Relaxed structures from a DFT study of interstitial Mn in MgAl2O4 (Fd-3m)

They can include metastable forms and reference structures, such as a clean host or a free molecule. Learned potentials proposed many of the starting structures, and made any amorphous part.

A periodic cell (Al24Mg12MnO48, charge -2, net moment 3 μB), relaxed in HSE06:
85
Lattice="-8.0847 -4.0424 4.0424 -4.0424 4.0424 8.0847 -4.0424 8.0847 -4.0424" pbc="T T T"
Al -5.915 8.107 -2.071
Al -3.979 6.081 -2.013
O -5.851 6.205 -1.928
Mn -8.843 5.416 -0.75
O -5.773 8.057 -0.179
O -4.092 6.195 -0.112
Al -1.974 2.049 -0.004
Al -6.065 6.175 -0.04
O -3.886 1.94 0.116
O -6.088 4.233 0.129
O -7.865 6.779 0.134
Al -7.923 3.738 0.394
Mg -7.18 8.821 0.906
Mg -10.946 5.09 0.96
Mg -7.101 1.153 1.093
O -3.701 0.086 1.828
O -10.174 1.932 1.886
O -2.054 1.961 1.903
O -7.384 3.021 1.891
O -6.17 6.002 1.898
Al -8.299 6.147 1.888
Al -10.079 0.036 2.035
Al -6.01 4.187 2.042
Al -3.929 1.975 2.055
O -12.115 3.946 2.078
O -4.188 3.887 2.113
O -8.192 -0.066 2.165
O -10.165 6.334 2.249
O -5.651 1.511 2.33
O -8.298 8.037 2.272
Mg -5.267 -0.386 2.805
Mg -8.999 3.135 2.976
Mg -5.063 7.14 3.021
O -8.179 -1.873 3.944
O -5.953 3.924 3.9
O -9.993 -0.083 3.956
O -4.081 2.163 4.008
Al -12.029 4.045 4.006
Al -4.071 4.062 4.021
O -8.246 6.212 4.018
Al -8.11 0.039 4.121
Al -6.067 2.005 4.085
O -11.986 5.91 4.138
Al -10.116 6.112 4.097
O -10.053 8.04 4.07
Al -8.134 8.078 4.111
O -8.005 1.95 4.226
O -10.155 4.175 4.187
O -6.196 8.172 4.178
O -8.003 9.946 4.187
O -6.263 0.135 4.345
Mg -7.064 5.085 5.045
Mg -11.104 1.033 5.08
Mg -11.203 9.164 5.182
O -12.473 7.847 5.828
O -11.99 4.138 5.933
O -3.986 4.191 5.878
O -8.058 0.202 6.047
O -6.197 1.992 6.01
Al -12.197 6.029 5.991
O -10.249 5.993 5.999
O -7.931 8.212 6.013
Al -8.111 2.08 6.093
Al -10.108 4.095 6.099
O -14.148 5.964 6.07
Al -6.151 0.092 6.208
O -10.02 2.191 6.204
O -8.19 3.991 6.192
O -5.936 6.208 6.173
Mg -4.972 3.039 7.09
Mg -9.068 7.094 7.083
Mg -9.063 -0.999 7.155
O -14.343 7.822 7.748
O -12.323 6.083 7.842
O -8.207 2.192 7.982
O -9.994 4.012 8.002
Al -14.222 6.004 8.011
O -10.306 0.15 8.123
Al -10.125 2.088 8.094
Al -8.027 4.079 8.075
O -6.08 4.207 8.139
O -12.053 1.951 8.17
Al -10.246 -0.274 9.953
O -10.252 2.072 9.955
Al -12.117 2.069 10.113

A periodic cell (Al24Mg12MnO48, charge -1, net moment 4 μB), relaxed in HSE06:
85
Lattice="-8.0847 -4.0424 4.0424 -4.0424 4.0424 8.0847 -4.0424 8.0847 -4.0424" pbc="T T T"
Al -6.054 8.024 -2.073
Al -4.039 6.039 -2.041
O -5.913 6.102 -1.991
O -5.974 7.828 -0.22
Al -6.006 5.993 -0.091
O -4.117 6.142 -0.142
Al -1.994 2.01 -0.004
O -9.968 4.006 -0.03
Al -8.062 4.055 0.002
O -7.85 5.907 -0.042
O -3.908 1.907 0.1
O -6.13 4.105 0.058
Mg -6.492 9.306 0.839
Mg -7.054 1.002 1.052
Mg -11.125 5.093 1.07
O -6.073 5.897 1.815
O -3.926 0.096 1.887
O -2.1 1.88 1.887
Al -6 4.08 1.942
O -7.946 4.215 1.879
Al -7.973 6.208 1.863
Al -10.103 -0.003 2.05
O -10.228 1.937 1.951
Al -4.001 2.02 2.012
O -8.227 -0.109 2.105
O -5.924 2.22 2.066
O -12.25 3.864 2.091
O -4.082 3.925 2.111
Al -10.44 7.625 2.228
O -7.438 8.003 2.241
O -11.091 6.102 2.713
Mg -5.058 -1.038 3.043
Mg -9.153 3.16 2.972
Mg -5.145 7.069 3.043
O -6.271 0.32 3.79
O -5.923 4.01 3.844
O -8.169 -1.877 3.922
O -9.995 -0.112 3.925
Al -6.239 2.188 3.912
O -4.043 2.16 3.911
O -8.187 6.152 3.901
Al -8.103 0.065 3.97
Al -12.176 4.02 4.031
Al -3.993 4.055 4.021
O -9.943 7.934 3.995
Al -7.974 8.089 4.022
O -8.082 2.02 4.087
O -10.279 4.165 4.205
Al -10.002 6.009 4.153
O -7.971 9.98 4.161
O -6.087 8.215 4.281
O -12.651 5.769 4.447
Mg -11.082 1.028 5.05
Mg -7.042 5.034 5.05
Mg -11.132 9.071 5.051
Mn -4.795 0.575 5.174
O -6.224 2.186 5.788
O -8.043 0.223 5.883
O -3.914 4.179 5.948
O -7.95 8.161 5.949
Al -8.078 2.1 6.023
O -10.294 5.956 5.954
Al -10.169 4.016 6.114
O -12.023 4.092 6.053
Al -14.141 8.119 6.112
O -9.99 2.147 6.186
O -8.255 4.004 6.165
Al -12.203 6.039 6.17
O -5.943 6.151 6.183
O -12.241 7.96 6.183
O -14.097 6.286 6.378
Mg -8.997 -1.093 7.048
Mg -5.024 3.027 7.047
Mg -9.074 7.036 7.046
O -8.164 2.142 7.945
O -9.984 3.931 8.003
O -12.223 6.192 8.043
Al -10.089 2.006 8.079
Al -8.079 4.05 8.078
O -10.166 0.106 8.189
O -12.006 1.915 8.181
O -6.163 4.14 8.164
Al -14.147 6.102 8.175
O -10.204 1.917 9.981
Al -12.121 2.031 10.09

A periodic cell (Al24Mg12MnO48, charge +2, net moment 5 μB), relaxed in HSE06 with forces of up to 0.15 eV/Å left:
85
Lattice="-8.0847 -4.0424 4.0424 -4.0424 4.0424 8.0847 -4.0424 8.0847 -4.0424" pbc="T T T"
Al -6.012 8.031 -2.051
Al -2.019 4.014 -2.006
Al -4.011 6.028 -1.99
O -5.914 6.125 -1.92
O -5.862 7.881 -0.176
O -9.968 3.895 -0.127
O -4.108 6.128 -0.107
Al -8.067 4.026 -0.011
Al -6.022 6.011 -0.024
Al -2.026 2.039 0.084
O -6.17 4.129 0.118
O -7.951 5.945 0.086
O -3.939 1.917 0.163
Mg -6.928 8.974 0.808
Mg -7.069 1.007 1.025
Mg -11.126 5.008 0.966
O -10.17 1.862 1.938
O -7.968 4.153 1.914
O -6.18 5.953 1.912
Al -8.098 6.07 1.948
O -3.929 0.107 1.965
O -2.126 1.903 1.967
Al -6.07 4.051 2.012
O -8.207 -0.133 2.131
Al -4.033 2.013 2.051
O -12.188 3.892 2.125
O -10.007 6.184 2.065
O -8.185 8.087 2.077
O -5.954 2.148 2.163
O -4.165 3.935 2.166
Mn -8.248 10.275 2.409
Mg -9.09 3.024 3.027
Mg -5.024 7.069 3.011
Mg -5.063 -1.02 3.054
O -8.263 6.246 3.807
O -8.202 -1.91 3.934
O -10 -0.144 3.934
O -10.002 7.989 3.89
Al -8.095 -0.006 4.045
Al -6.101 2.01 4.012
O -4.154 2.14 4.005
Al -12.069 4.002 4.018
O -5.965 3.953 4.046
Al -4.017 4.079 4.015
Al -10.145 6.08 3.994
O -10.171 4.167 4.149
O -12.021 5.932 4.141
Al -8.084 8.063 4.083
O -6.187 0.128 4.156
O -7.984 1.909 4.163
O -6.155 8.131 4.172
O -7.9 9.93 4.251
Mg -7.231 5.214 4.863
Mg -11.097 9.109 5.026
Mg -11.098 0.993 5.069
O -12.003 4.153 5.934
O -10.184 5.952 5.922
Al -6.098 -0.033 6.046
O -7.979 0.13 5.957
O -6.181 1.968 5.95
O -3.972 4.153 5.959
Al -12.098 6.046 6.044
O -7.948 8.116 5.967
Al -8.122 2.009 6.068
Al -10.102 4.062 6.055
Al -14.088 8.102 6.061
O -9.984 2.165 6.17
O -8.064 3.965 6.174
O -5.97 6.029 6.179
O -14.109 6.144 6.157
O -12.221 7.946 6.15
Mg -5.95 3.932 6.378
Mg -9.077 -1.001 7.087
Mg -9.097 7.051 7.099
O -12.219 6.146 7.95
O -8.206 2.151 7.976
O -9.979 3.955 7.963
Al -10.098 2.036 8.089
O -10.214 0.115 8.207
O -12 1.919 8.206
Al -8.111 4.056 8.165
O -6.192 4.168 8.233
Al -14.075 6.017 8.15
O -10.215 1.901 10.01
Al -12.098 2.049 10.118

A periodic cell (Al24Mg12MnO48, charge +2, net moment 5 μB), relaxed in DD-RSH-CAM with forces of up to 0.15 eV/Å left:
85
Lattice="-8.0847 -4.0424 4.0424 -4.0424 4.0424 8.0847 -4.0424 8.0847 -4.0424" pbc="T T T"
Al -6.015 8.034 -2.053
Al -2.016 4.019 -2.003
Al -4.011 6.029 -1.998
O -5.912 6.131 -1.922
O -5.861 7.881 -0.183
O -9.965 3.892 -0.131
O -4.112 6.133 -0.118
Al -8.069 4.026 -0.012
Al -6.023 6.012 -0.029
Al -2.03 2.042 0.085
O -6.175 4.134 0.118
O -7.949 5.943 0.092
O -3.941 1.918 0.17
Mg -6.925 8.967 0.805
Mg -7.07 1.005 1.024
Mg -11.124 5.011 0.968
O -10.17 1.86 1.936
O -7.964 4.156 1.908
O -6.182 5.948 1.905
O -3.93 0.112 1.961
O -2.132 1.904 1.963
Al -6.069 4.05 2.007
Al -8.096 6.067 1.951
O -8.21 -0.141 2.138
Al -4.035 2.015 2.051
O -12.194 3.89 2.123
O -9.999 6.188 2.072
O -8.188 8.089 2.083
O -5.951 2.152 2.17
O -4.169 3.931 2.172
Mn -8.242 10.269 2.393
Mg -9.088 3.024 3.029
Mg -5.024 7.066 3.013
Mg -5.064 -1.02 3.054
O -8.258 6.246 3.81
O -8.206 -1.905 3.934
O -9.996 -0.148 3.931
O -9.996 7.982 3.889
Al -8.093 -0.007 4.048
Al -6.104 2.012 4.014
O -4.156 2.142 4.01
O -5.962 3.95 4.04
Al -12.071 4.003 4.013
Al -4.019 4.081 4.017
Al -10.14 6.079 3.996
O -12.014 5.93 4.144
Al -8.076 8.058 4.089
O -6.19 0.131 4.163
O -7.982 1.903 4.165
O -10.177 4.17 4.151
O -6.151 8.13 4.181
O -7.885 9.913 4.251
Mg -7.224 5.209 4.864
Mg -11.096 9.108 5.023
Mg -11.1 0.996 5.066
O -6.185 1.974 5.943
O -12.003 4.156 5.928
O -10.19 5.945 5.92
Al -6.097 -0.036 6.047
O -7.972 0.134 5.957
O -3.979 4.158 5.95
Al -12.098 6.046 6.044
O -7.941 8.117 5.966
Al -8.119 2.011 6.068
Al -10.109 4.06 6.054
Al -14.086 8.104 6.061
O -9.977 2.169 6.172
O -8.059 3.961 6.179
O -5.966 6.025 6.187
O -14.115 6.149 6.16
O -12.227 7.941 6.153
Mg -5.953 3.934 6.39
Mg -9.078 -1.001 7.088
Mg -9.097 7.051 7.097
O -12.226 6.148 7.946
O -8.211 2.155 7.974
O -9.976 3.951 7.958
Al -10.097 2.034 8.089
O -10.218 0.119 8.212
O -11.993 1.916 8.208
Al -8.116 4.06 8.165
O -6.208 4.182 8.237
Al -14.074 6.014 8.154
O -10.221 1.896 10.009
Al -12.1 2.045 10.118
